Computed values

Within DFT-PBEsol, Nowotny–Juza LiZnN (-1% uniaxial strain along [111]) (remark: without LO-TO splitting) is found to have a top optical phonon of 495 cm-1.
Within r²SCAN+D3(BJ), Sb4S5 (P21) (at 2 GPa) (remark: without LO-TO splitting) is found to have a top optical phonon of 361 cm-1.
Within GFN1-xTB (tight binding), tetradymite-type Bi2Te2Se (R-3m) (+1.8% shear strain between [11-20] and [1-100]) (remark: without LO-TO splitting) is found to have a top optical phonon of 179 cm-1. Experiment gives unstrained Bi2Te2Se (R-3m) a highest zone-centre phonon of 157.7 cm⁻¹ (8 K, Raman scattering).
RbAuF₆ (R3̄) was studied in DFT (r2SCAN) (remark: without LO-TO splitting), where its top optical phonon equals 623 cm-1.
tilasite (CaMgAsO₄F) was studied in DFT-PBEsol (remark: without LO-TO splitting), where its top optical phonon equals 837 cm-1.
Within PET-MAD-S 1.6 (machine-learned potential), Ti₃Sn (Pm3̄m) (+1% uniaxial strain along [111], other dimensions held) (remark: without LO-TO splitting) is found to have a top optical phonon of 252 cm-1.
Ba₅Se₄Te (Immm) was studied in PET-OMat-S (machine-learned potential) (remark: without LO-TO splitting), where its top optical phonon equals 142 cm-1.
Within DFT-PBEsol, SrCa₂NAs (P4/mmm) (remark: without LO-TO splitting) is found to have a top optical phonon of 336 cm-1.
Rb₂MgC₂O₆ (R3̄m) was studied in PET-OMAD-S+D3(BJ) (machine-learned potential) (remark: without LO-TO splitting), where its top optical phonon equals 1424 cm-1.
B₄AlPSb₄ (R3m) was studied in PET-MAD-S 1.6 (machine-learned potential) (remark: without LO-TO splitting), where its top optical phonon equals 721 cm-1.
MgHgO2 (R-3m) was studied in PBEsol+D3(BJ) (remark: without LO-TO splitting), where its top optical phonon equals 671 cm-1.
Hf₂RhCu₃ (P4mm) (at 8 GPa) was studied in PET-OMat-S (machine-learned potential) (remark: without LO-TO splitting), where its top optical phonon equals 211 cm-1.